Ca$_4$GeS$_5$ (I4, No. 79), at 2 GPa by r²SCAN → total (electronic + ionic) dielectric constant 26.5
LiAlSe₂O₈ (C2/m) by r2SCAN+D3(BJ) → total (electronic + ionic) dielectric constant 8.0
BeAg₂GeS₄ (I4̄2m) by LDA (remark: doubtful) → total (electronic + ionic) dielectric constant 10.5
3R-cuprous aluminate, under biaxial strain of +2% in the (10$\bar{1}$0) plane by LDA → total (electronic + ionic) dielectric constant 9.7; vs experiment: unstrained CuAlO2 (R-3m): static permittivity 9.3 (single crystal, in the basal plane, infrared reflectance and fringe fit)
titania-II by r²SCAN → total (electronic + ionic) dielectric constant 64.6; vs experiment: TiO2 (phase not stated): static permittivity 104 (ceramic, 298 K, at 100 MHz)
Cs$_2$KLa$_3$Te$_3$Se$_3$ (P1, No. 1) by r²SCAN → total (electronic + ionic) dielectric constant 13.1
MgZnGeS$_4$ (I$\bar{4}$, No. 82), +2.4% strain along the [110] axis, no transverse cell relaxation by GGA-PBEsol → total (electronic + ionic) dielectric constant 8.8
CsGeO$_6$I (P312, No. 149), lattice fixed to that of RbGeO$_6$I by PBEsol+D3(BJ) → total (electronic + ionic) dielectric constant 7.1
lithium peroxide (P4$_2$/mnm, No. 136) by GGA-PBEsol → total (electronic + ionic) dielectric constant 5.9
AlGaSe$_5$ (I$\bar{4}$, No. 82) by GGA-PBEsol → total (electronic + ionic) dielectric constant 20.6
LaHfNbO$_6$ (P$\bar{3}$1c, No. 163), under biaxial strain of +1% in the (0001) plane by GGA-PBEsol → total (electronic + ionic) dielectric constant 31.9
BaMgTe$_2$ (Cm, No. 8) by r2SCAN+D4 → total (electronic + ionic) dielectric constant 15.3
MgZnSe$_2$ (P3m1, No. 156) by GGA-PBEsol → total (electronic + ionic) dielectric constant 8.8
Cd$_2$GeSiN$_4$ (I$\bar{4}$, No. 82) by r2SCAN+D3(BJ) → total (electronic + ionic) dielectric constant 11.0
Ba2SH2 (P-3m1), at 4.5 GPa by r²SCAN → total (electronic + ionic) dielectric constant 9.1
YAP (yttrium orthoaluminate) by r²SCAN → total (electronic + ionic) dielectric constant 16.7; vs experiment: static permittivity 16 (orthorhombic, at 1 MHz)
KNa$_4$CuO$_2$Se (P4/mmm, No. 123), -1.5% [001] uniaxial strain by N12 → total (electronic + ionic) dielectric constant 9.0
Ba$_3$As$_2$P$_4$N$_8$O$_6$ (P$\bar{1}$, No. 2), +1.2% [001] uniaxial strain by GGA-PBEsol → total (electronic + ionic) dielectric constant 12.8
monoclinic gallium sesquisulfide, under biaxial strain of -1.2% in the (001) plane by GGA-PBEsol → total (electronic + ionic) dielectric constant 10.5; vs experiment: unstrained Ga2S3 (γ, F-43m): static permittivity 7.5 (298 K, infrared reflectivity)
AgCu$_2$PS$_4$ (Pmn2$_1$, No. 31), +0.8% [010] uniaxial strain by r²SCAN → total (electronic + ionic) dielectric constant 9.6
CsNaIn$_2$O$_2$ (Cm, No. 8) by r²SCAN → total (electronic + ionic) dielectric constant 9.8
NaRhS$_2$ (P$\bar{3}$m1, No. 164), +2% strain along the [11$\bar{2}$0] axis, no transverse cell relaxation by r²SCAN → total (electronic + ionic) dielectric constant 12.2
Tl$_3$VSeS$_3$ (R3m, No. 160) by GGA-PBEsol → total (electronic + ionic) dielectric constant 22.8
Ba$_3$SiSe$_2$S$_2$O (Cm, No. 8) by GGA-PBEsol → total (electronic + ionic) dielectric constant 12.9
LiHg$_2$BSe$_4$ (I$\bar{4}$, No. 82), under biaxial strain of +1.5% in the (001) plane by r²SCAN (remark: doubtful) → total (electronic + ionic) dielectric constant 18.2
ilmenite-type zinc metastannate (R$\bar{3}$, No. 148) by r²SCAN → total (electronic + ionic) dielectric constant 13.8
CuYGeS4 (I-4) by GGA-PBEsol (remark: doubtful) → total (electronic + ionic) dielectric constant 20.1
Y2TeSeF2 (C2/m), +0.5% biaxial strain in the (010) plane by GGA-PBEsol (remark: doubtful) → total (electronic + ionic) dielectric constant 20.8
MgCaO$_2$ (R$\bar{3}$m, No. 166) by r2SCAN+D3(BJ) → total (electronic + ionic) dielectric constant 12.3
CdBeZn$_2$S$_4$ (P3m1, No. 156), [1$\bar{1}$00], [0001] shear strain component = +2.25% by r²SCAN → total (electronic + ionic) dielectric constant 8.7
SrAl$_2$Te$_4$ (I422, No. 97), under biaxial strain of -2.25% in the (001) plane by r²SCAN → total (electronic + ionic) dielectric constant 10.8
In$_2$GaAl$_2$P$_5$ (I$\bar{4}$m2, No. 119), [110], [001] shear strain component = +2.25% by GGA-PBEsol → total (electronic + ionic) dielectric constant 12.3